DFT results

| compound | symmetry | case | measured | method | remark | result |
|---|---|---|---|---|---|---|
| Lu2Au | Pnma | - | - | DFT-r2SCAN | - | average volume per atom 24 Å³ per atom |
| PbSnTa2S4 | P-3m1 | - | - | DFT-PBE | - | net spin moment 0.0 Bohr magnetons per atom |
| Ga6S7 | P3m1 | - | - | a fit to the RPA's screening (on r2SCAN's bands) | - | range-separation parameter of the model dielectric function 1.21 Å⁻¹ |
| LiNb2Se4 | Pnnm | - | - | isotropic Eliashberg theory in r2SCAN | - | isotropic Eliashberg T_c 9.0 K |
| NaIrS2 | P63/mmc | - | - | r2SCAN+rVV10 | - | average volume per atom 18 Å³ per atom |
| RbMnSe2 | I-4m2 | - | - | DFT-r2SCAN | - | RMS Fermi velocity v_F,rms 3.65 10⁵ m/s; squared plasma energy (ħω_p)² of the majority spin channel less that of the minority channel 5.2 eV² |
| RbH2PO3 | P1 | gap: G0W0 | - | the Bethe-Salpeter equation (on r2SCAN's bands, from G0W0's gap) | - | calculated lowest dipole-allowed excitonic transition energy (using the G_0W_0 gap) 7.36 eV |
| LiBeN | P4/nmm | - | - | DFT-r2SCAN | - | calculated density 2.31 g/cm3; decomposition energy (negative if stable) 37 meV atom⁻¹; cohesive energy E_c 4.34 eV per atom |
| SrPtBr6 | R-3m | - | - | DFT-HSE06 | - | calculated min. direct gap 1.93 eV |
| LaTiTaO6 | P312 | - | - | DD-r2SCANH with spin-orbit coupling | - | DD-r²SCANH E_g(min. direct) − E_g(fundamental) 0.17 eV |
| La2CeO5 | R-3m | - | - | DFT-r2SCAN | - | B_0 140 GPa |
| K3CuSi4 | Ama2 | - | - | DFT-r2SCAN | - | calculated density 2.06 g/cm3; decomposition energy (negative if stable) 37 meV atom⁻¹; cohesive energy E_c 3.22 eV per atom |
| Zn3TeO6 | R3 | - | - | r2SCAN+rVV10 | - | calculated density 6.56 g/cm3; decomposition energy (negative if stable) 20 meV atom⁻¹; cohesive energy E_c 3.97 eV per atom |
| SrRuCdH6 | F-43m | - | - | r2SCAN, static, by perturbation theory | - | powder-averaged static SHG coefficient 14.24 pm/V; largest static nonlinear optical coefficient d for parallel polarisations 19.46 pm/V |
| ZnS | P42/mnm | - | ZnS (hexagonal (C6v)): electron mass 0.28 m_e (single crystal); ZnS (phase not stated): hole mass 0.58 m_e (300 K, zincblende and wurtzite not distinguished) | a calculation of effective masses (r2SCAN on HSE06's structure, without spin-orbit coupling) | - | avg. m_h* 1.35 m_e; DOS effective mass of electrons m_de 0.209 m_e; electron effective mass in the lightest direction 0.199 m_e; electron effective mass in the heaviest direction 0.223 m_e; energy separation to the next conduction band at the CBM 1.18 eV; m*_DOS,h 2.414 m_e |
| K2NaPO4 | I-42m | - | - | r2SCAN+rVV10 | - | calculated density 2.57 g/cm3; decomposition energy (negative if stable) 130 meV atom⁻¹; cohesive energy E_c 4.54 eV per atom |
| LiYCu2P2 | P-3m1 | - | - | DFT-r2SCAN | - | ΔH_f -0.9 eV per atom |
| B2 SrCd | - | - | - | PBEsol with the coupling to phonons | - | linear specific heat coefficient 4.54 mJ/(mol K²) |
| AcRu2In2B | P4/mmm | - | - | DFT-r2SCAN | - | ΔH_f -0.4 eV per atom |
| In3TaTe4 | I-43m | - | - | rev-vdW-DF2 | - | ΔH_f -0.2 eV per atom |
| ScMoGe | P4/nmm | - | - | DFT-PBEsol | - | ΔH_f -0.6 eV per atom |
| Ra7BaPt | I4mm | - | - | anisotropic Eliashberg theory in r2SCAN | - | r2SCAN superconducting critical temperature from the anisotropic Eliashberg equations 0.0 K |
| BeAs | Cmcm | - | - | DFT-r2SCAN | - | net spin moment 0.0 Bohr magnetons per atom |
| SrBeBiH | P3m1 | - | - | r2SCAN+rVV10 | - | ΔH_f -0.6 eV per atom |
| ordered KGa0.75Al0.25SiO4 | I-4 | - | - | DFT-PBEsol | - | highest longitudinal piezoelectric stress constant 0.49 C m⁻²; largest d_33 over all crystal orientations 10.3 pC/N; maximum longitudinal piezoelectric voltage coefficient 167.6 mV m/N; highest piezoelectric charge constant in shear 22.6 pC/N; d_h 0.0 pC/N; maximum thickness-mode coupling k_t² for longitudinal bulk acoustic waves 5.6 % |
| Bi2Ga4O9 | Pbam | - | - | DFT-r2SCAN | - | ΔH_f -1.8 eV per atom |
| Ca2YS3 | P-3m1 | - | - | DFT-r2SCAN | - | energy width ΔE of the transparent range above the lowest plasmon resonance 1.90 eV; bandwidth of hyperbolic dispersion 0.59 eV; CIELAB chroma C*_ab 35; L* 30; CIELAB red–green component 34; CIELAB b* -8 |
| Li5Hg2Bi5 | I4mm | - | - | r2SCAN+rVV10, from the optical spectrum | - | plasma frequency ω_p of the free electrons 6.98 eV |
| CaTi5Pd2 | P4/mmm | - | - | DFT-r2SCAN | - | average volume per atom 18 Å³ per atom |
| Janus SnSeS | P3m1 | - | - | r2SCAN+rVV10 with independent particles and r2SCAN+rVV10's gap, where absorption reaches 1 per μm | by direct transitions alone, 0.56 eV above the indirect gap | photon energy at which the absorption coefficient reaches 1 μm⁻¹ 1.76 eV |
| BaCuSn2 | Cmcm | - | - | r2SCAN+rVV10 | - | average volume per atom 27 Å³ per atom |
| CuZn | Pnma | - | CuZn (Pm-3m): volume 12.77 Å³/atom (diffraction) | DFT-r2SCAN | - | average volume per atom 12 Å³ per atom |